Computed values

Si₃CGe₂(11-20) (P3m1, no. 156), 7.3 Å thick; DFT-PBE; D(E) averaged from about 0.2 eV below to about 0.2 eV above E_F 0.224 states/eV per atom
Ta₂ZrC₃ (P-3m1, no. 164); WC; D(E) averaged from about 0.2 eV below to about 0.2 eV above E_F 0.282 states/eV per atom
Au₃K₂(100) (Immm, no. 71), 9.7 Å thick; DFT-PBE; D(E) averaged from about 0.2 eV below to about 0.2 eV above E_F 0.170 states/eV per atom
NiCoGeSi(010) (Pmc2₁, no. 26), 11.5 Å thick; DFT (LDA); D(E) averaged from about 0.2 eV below to about 0.2 eV above E_F 0.354 states/eV per atom
PdCo₂(110) (I4/mmm, no. 139), 9.4 Å thick; DFT-PBE; D(E) averaged from about 0.2 eV below to about 0.2 eV above E_F 1.039 states/eV per atom; DOS spin polarization near E_F -73.44 %; largest local magnetic moment (spin contribution) 2.012 μB
Hf2Nb3 (Fmmm), (010) surface, 9.8 Å film; DFT-PBE; D(E) averaged from about 0.2 eV below to about 0.2 eV above E_F 1.482 states/eV per atom
HfTaC2 (P4/mmm), (110) surface, 9.0 Å film; DFT-PBE; D(E) averaged from about 0.2 eV below to about 0.2 eV above E_F 0.218 states/eV per atom
Pt₂Mo, film with its surfaces parallel to the (001) planes, about 12 Å thick, with silver in place of the outermost platinum; DFT-PBE; D(E) averaged from about 0.2 eV below to about 0.2 eV above E_F 0.754 states/eV per atom
TaTiN₂(10-10) (P-3m1, no. 164), 5.1 Å thick; r2SCAN+SOC; D(E) averaged from about 0.2 eV below to about 0.2 eV above E_F 0.654 states/eV per atom
Cu₃Co₂ (Immm, no. 71); DFT-PBE; D(E) averaged from about 0.2 eV below to about 0.2 eV above E_F 1.018 states/eV per atom; DOS spin polarization near E_F -68.16 %; largest local magnetic moment (spin contribution) 1.636 μB
TaAs (P-6m2, no. 187); MS2; D(E) averaged from about 0.2 eV below to about 0.2 eV above E_F 0.143 states/eV per atom
TiZrSi₂(100) (Pmn2₁, no. 31), 7.5 Å thick; DFT (LDA); D(E) averaged from about 0.2 eV below to about 0.2 eV above E_F 0.589 states/eV per atom
FeSb₂(010) (Pnnm, no. 58), 6.4 Å thick; DFT-r2SCAN (remark: doubtful); D(E) averaged from about 0.2 eV below to about 0.2 eV above E_F 0.283 states/eV per atom
Hg₂Ca₃, film with its surfaces parallel to the (100) planes, about 8 Å thick, with silver in place of the outermost mercury; PBE+D4 (remark: doubtful); D(E) averaged from about 0.2 eV below to about 0.2 eV above E_F 0.766 states/eV per atom
Ru₂TiTa (Pmma, no. 51); DFT-PBEsol; D(E) averaged from about 0.2 eV below to about 0.2 eV above E_F 0.665 states/eV per atom
MnP-type CrP; DFT-PBE; D(E) averaged from about 0.2 eV below to about 0.2 eV above E_F 0.873 states/eV per atom
Ag(111), 4.8 Å thick; DFT-PBEsol (remark: doubtful); D(E) averaged from about 0.2 eV below to about 0.2 eV above E_F 0.304 states/eV per atom
Ta₂AsP(010) (Imm2, no. 44), 5.0 Å thick; optB88-vdW; D(E) averaged from about 0.2 eV below to about 0.2 eV above E_F 0.878 states/eV per atom
In₂PSb(11-20) (R-3m, no. 166), 4.0 Å thick; DFT-PBE; D(E) averaged from about 0.2 eV below to about 0.2 eV above E_F 0.293 states/eV per atom
MnGe (P2₁3, no. 198); DFT (LDA); D(E) averaged from about 0.2 eV below to about 0.2 eV above E_F 0.999 states/eV per atom; DOS spin polarization near E_F -16.54 %; largest local magnetic moment (spin contribution) 1.116 μB; vs experiment: ordered moment = 1.81 μB (for Mn, in a model of a helix of constant moment, at 1.8 K, by neutron diffraction, on a powder)
tetragonal Cu₃Ba₂YO₆(101), 3.7 Å thick; DFT-r2SCAN; D(E) averaged from about 0.2 eV below to about 0.2 eV above E_F 0.945 states/eV per atom
Al₄Ni₃(001) (C2/m, no. 12), 9.1 Å thick; BLYP; D(E) averaged from about 0.2 eV below to about 0.2 eV above E_F 0.537 states/eV per atom
Al₂CuAg₂(010) (Immm, no. 71), 5.9 Å thick; DFT-PBEsol; D(E) averaged from about 0.2 eV below to about 0.2 eV above E_F 0.431 states/eV per atom
Sn₂Zn₂Ni₃(001) (C2/m, no. 12), 9.4 Å thick; DFT (LDA); D(E) averaged from about 0.2 eV below to about 0.2 eV above E_F 0.544 states/eV per atom
MgRuN2 (R3m), (11-20) surface, 4.9 Å film; DFT-PBE; D(E) averaged from about 0.2 eV below to about 0.2 eV above E_F 0.788 states/eV per atom
NbVCN(11-20) (P3m1, no. 156), 7.2 Å thick; DFT-PBEsol; D(E) averaged from about 0.2 eV below to about 0.2 eV above E_F 0.811 states/eV per atom
Ba2N (R-3m); AM05; D(E) averaged from about 0.2 eV below to about 0.2 eV above E_F 0.617 states/eV per atom; ⟨v_F⟩ 2.936 10⁵ m/s
In₄NAs₃ (R3m, no. 160); DFT (LDA); D(E) averaged from about 0.2 eV below to about 0.2 eV above E_F 0.103 states/eV per atom
AuO₂, film with its surfaces parallel to the (001) planes, about 7 Å thick, with antimony in place of the outermost gold; revPBE; D(E) averaged from about 0.2 eV below to about 0.2 eV above E_F 0.271 states/eV per atom
PtNi2 (P21/m); DFT-PBEsol; D(E) averaged from about 0.2 eV below to about 0.2 eV above E_F 1.604 states/eV per atom; DOS spin polarization near E_F -68.14 %; largest local magnetic moment (spin contribution) 0.712 μB
B19 PdTi(100) (Pmma, no. 51), 11.5 Å thick; DFT-r2SCAN; D(E) averaged from about 0.2 eV below to about 0.2 eV above E_F 1.284 states/eV per atom
NiCoFe₂(110) (P4/mmm, no. 123), 3.4 Å thick; DFT-PBE; D(E) averaged from about 0.2 eV below to about 0.2 eV above E_F 1.251 states/eV per atom; DOS spin polarization near E_F -66.03 %; largest local magnetic moment (spin contribution) 2.818 μB